Calculated properties

hcp Zn (P63/mmc) (-2% uniaxial strain along [0001]) was studied in PET-OMat-S (machine-learned potential), where its cell volume per atom equals 15.0 Å³/atom. In experiments on unstrained Zn (P63/mmc), the volume is 15.21 Å³/atom (diffraction).

Within PBE+D3(BJ), ordered MoS0.5Se1.5 (P3m1, no. 156) is found to have a cell volume per atom of 19.1 Å³/atom.